Al2Ca in Fd-3m, cubic, keeping the BaAl2 lattice by GGA-PBEsol (remark: without LO-TO splitting) → maximum zone-center phonon frequency (no LO-TO splitting) 257 cm^-1
MoSe6Te2W3 in P3m1, trigonal, (0001) biaxial strain, ε = -0.75% by PBE+D3(BJ) → mean atomic volume 20.6 Å^3/atom
gamma-germanium telluride in Pnma, orthorhombic by rev-vdW-DF2 → mean atomic volume 26.8 Å^3/atom; vs experiment: GeTe (Fm-3m): volume 27.16 Å³/atom (diffraction)
rock-salt ScSe in Fm-3m by GGA-PBE → C44 21.75 GPa, VRH Poisson's ratio 0.295, polycrystalline longitudinal elastic wave velocity vl 5.181 km/s, S-wave velocity of the polycrystalline material 2.795 km/s, θD from the mean sound velocity 338.9 K
ζ′-Au5Sn, uniaxial [1-100] strain of -4.5% by PBE+D3(BJ) → DOS within ~0.2 eV of EF 0.264 states/eV per atom
NbS2Se2Sn in P2/m, monoclinic, (100) biaxial strain, ε = -1.6% by DFT-LDA (remark: doubtful) → E_strained − E_unstrained 3.705 meV atom⁻¹
lanthanum silver oxysulfide in P3m1, trigonal, biaxially strained by +1.6% in the (0001) plane, cell otherwise fixed by PET-OMat-S (machine-learned potential) → E_strained − E_unstrained 7.588 meV atom⁻¹, ⟨σ∥⟩ (tension positive) 3.290 GPa
AlCu in R-3m by r²SCAN → formation enthalpy -0.12 eV atom⁻¹; vs experiment: AlCu (C2/m): formation enthalpy -9.8 kcal/mol (298 K)
filled skutterudite Fe4LaSb12 by SevenNet-0 (machine-learned potential) → mean atomic volume 22.9 Å^3/atom
GeSiO4 in Fmmm by GGA-PBE → mean atomic volume 19.7 Å^3/atom
AsO6Pb2Sc in P4/mmm, tetragonal by MACE-MPA-0 (machine-learned potential) → formation enthalpy -1.80 eV atom⁻¹
LaO6RuSnTi in F-43m, cubic by r²SCAN → magnetization M 0.10 Bohr magnetons per atom
AlInO5Zn2 in P6_3/mmc, hexagonal by MACE-MPA-0 (machine-learned potential) → mean atomic volume 11.9 Å^3/atom
Br4Ca4Ge in P-43m, cubic by GGA-PBEsol → a-axis lattice constant 6.772 angstrom, ρ 2.955 g cm⁻³, average nearest-neighbor distance ⟨dNN⟩ 2.910 angstrom
chromium diselenide, atomically thin sheet, keeping the VSe2 lattice by GGA-PBE → magnetization M 0.75 Bohr magnetons per atom
monoclinic copper germanium sulfide in Cc, monoclinic, (001) biaxial strain, ε = -1% by GGA-PBEsol (remark: doubtful: the gap is so narrow that the bands may be inverted) → me* 0.08 m_e